r²SCAN predicts that L12 NbRh3 has a cell volume per atom of 14 Å3/atom. Experiment gives NbRh3 (Pm-3m) a volume of 14.43 Å³/atom (diffraction). GGA-PBEsol predicts that ordered GaP0.25As0.25Sb0.5 (space group I-42m) has a cell volume per atom of 25 Å3/atom. vdW-DF-cx predicts that KLiTe (space group P4/nmm) has a cell volume per atom of 30 Å3/atom. Experiment gives it a volume of 30.12 Å³/atom (diffraction). GGA-PBEsol gives B11 ZrAg (space group P4/nmm) (P = 3 GPa) a cell volume per atom of 19 Å3/atom. In experiments on ZrAg (P4/nmm) at ambient pressure, the volume is 19.85 Å³/atom (diffraction). PET-OMAD-S (machine-learned potential) gives Li2CuSn (space group F-43m) a cell volume per atom of 15 Å3/atom. Experiment gives it a volume of 15.49 Å³/atom (diffraction). GGA-PBEsol predicts that rocksalt sodium hydride has a cell volume per atom of 14 Å3/atom. As measured, it has a volume of 14.53 Å³/atom (diffraction). PET-OMat-S (machine-learned potential) predicts that Au2S (space group Pn-3m) has a cell volume per atom of 25 Å3/atom. As measured, it has a volume of 21.09 Å³/atom (diffraction). PET-OMat-S (machine-learned potential) gives AlNbC2 (space group R-3m) a cell volume per atom of 11 Å3/atom. GGA-PBEsol predicts that TaTiMo2 (space group P2/m) has a cell volume per atom of 16 Å3/atom. TPSS predicts that zincblende aluminium phosphide has a cell volume per atom of 21 Å3/atom. PET-OMAD-S (machine-learned potential) predicts that Y3TiN4 (space group Pm-3m) has a cell volume per atom of 13 Å3/atom. GGA-PBEsol predicts that fluorite-type SrCl2 (space group Fm-3m) has a cell volume per atom of 27 Å3/atom. When it is measured, the volume is 28.30 Å³/atom (diffraction). GGA-PBEsol gives PbFBr (space group P4/nmm) a cell volume per atom of 22 Å3/atom. In experiments on it, the volume is 22.10 Å³/atom (diffraction). GGA-PBEsol gives rocksalt table salt (space group Fm-3m) a cell volume per atom of 22 Å3/atom. In the lab, it shows a volume of 22.43 Å³/atom (diffraction). r²SCAN predicts that rocksalt hafnium mononitride (space group Fm-3m) (-3.6% isotropic strain within the (110) plane) has a cell volume per atom of 11 Å3/atom. Experiment gives unstrained HfN (Fm-3m) a volume of 11.53 Å³/atom (diffraction). PET-MAD-S 1.6 (machine-learned potential) gives AlBP2 (space group R3m) (ε_[0001] = +0.8%, uniaxial) a cell volume per atom of 16 Å3/atom. PBE+D3(BJ) predicts that cubic diamond (carbon) (P = 3 GPa) has a cell volume per atom of 6 Å3/atom. In the lab, C (Fd-3m) at ambient pressure shows a volume of 5.67 Å³/atom (293 K, diffraction). MACE-MPA-0 (machine-learned potential) predicts that Cs2TeI6 (cesium hexaiodotellurate) (space group Fm-3m) (P = 1 GPa) has a cell volume per atom of 45 Å3/atom. GGA-PBEsol predicts that rutile stannic oxide (space group P42/mnm) (P = 4 GPa) has a cell volume per atom of 12 Å3/atom. As measured, SnO2 (P42/mnm) at ambient pressure has a volume of 11.92 Å³/atom (diffraction). GGA-PBEsol gives CaC2-I (space group I4/mmm) (+1.5% uniaxial strain along [110]) a cell volume per atom of 16 Å3/atom. Experimentally, unstrained CaC2 (P-1) has a volume of 16.32 Å³/atom (diffraction). GGA-PBE gives CuAu-ordered GaAlN2 (space group P-4m2) a cell volume per atom of 11 Å3/atom. r²SCAN gives HfMoN (space group P3m1) a cell volume per atom of 14 Å3/atom. PW91 gives KYS2 (space group R-3m) (+1.5% isotropic strain within the (0001) plane) a cell volume per atom of 27 Å3/atom. Experiment gives unstrained KYS2 (R-3m) a volume of 25.54 Å³/atom (293 K, diffraction). PET-MAD-S 1.6 (machine-learned potential) gives ZrTi2C3 (space group P-3m1) a cell volume per atom of 11 Å3/atom. GGA-PBEsol predicts that InGaAlP3 (space group P3m1) has a cell volume per atom of 22 Å3/atom. GGA-PBE predicts that InN (space group F-43m) has a cell volume per atom of 16 Å3/atom. As measured, InN (P63mc) has a volume of 15.39 Å³/atom (diffraction). GGA-PBE predicts that rutile germania (space group P42/mnm) has a cell volume per atom of 10 Å3/atom. Experiment gives GeO2 (P42/mnm) a volume of 9.21 Å³/atom (diffraction). GGA-PBEsol predicts that AlBAs2 (space group P-4m2) has a cell volume per atom of 18 Å3/atom. rev-vdW-DF2 gives NaBiTe2 (space group R-3m) a cell volume per atom of 34 Å3/atom. GGA-PBEsol gives cubic lutetium dihydride (P = 2 GPa) a cell volume per atom of 10 Å3/atom. In experiments on LuH2 (Fm-3m) at ambient pressure, the volume is 10.62 Å³/atom (diffraction). GGA-PBEsol gives ordered Mg0.5Zn0.5O (space group R-3m) (ε_[1-100] = +1.6%, uniaxial) a cell volume per atom of 10 Å3/atom. GGA-PBEsol gives wurtzite MgTe (space group P63mc) (remark: doubtful) a cell volume per atom of 33 Å3/atom. Experiment gives it a volume of 33.00 Å³/atom (diffraction).